Crystal, Space group, Case, expt., Method, Remark, Result
AlB₂P₃, #156, -, -, PBE, -, mean atomic volume 14.6 Å^3/atom
ZrTe2, P-3m1, -, "formation enthalpy = -294.1 kJ/mol (powder, 298.15 K, fluorine combustion calorimetry)", PBE+rVV10L, doubtful: it includes the strain energy of another functional's geometry, formation energy -0.87 eV atom⁻¹
ordered InSe₀.₅S₀.₅, #164, -, -, PBE+D3(BJ), without LO-TO splitting, highest optical phonon frequency at Γ 274 cm-1
PtPdSi2, Pmn21, "(100) surface, 7.1 Å film", -, rev-vdW-DF2, -, E_vac − EF 4.98 eV
3R graphite (carbon), -, "neutral vacancy (VC), 32-site supercell", -, SCC-DFTB+LJ (tight binding), "doubtful: the moment doesn't fit the electron count, so bands are partly filled on this k-mesh", cell spin magnetic moment 1.145 μ_B; largest on-site spin moment 0.264 μ_B
Ge2Si, I4/mmm, "sheet, 3 layers", -, rev-vdW-DF2, -, calculated bandgap energy 0.00 eV
Ti2GeSi3, C2, "neutral Si vacancy (next to 5 Si and 5 Ti), 36-atom cell", -, PBE, -, mean radial displacement of the defect's first coordination shell (positive outward) -0.011 Å; largest displacement of a host atom 0.132 Å
In₂GaPAs₂(112̄0) surface, #156, t_film = 4.2 Å, -, PBE, -, mean nearest-neighbour (NN) spacing 2.481 Å; vertical distance between the film's topmost and bottommost nuclei 2.889 Å; minimum interatomic distance 2.351 Å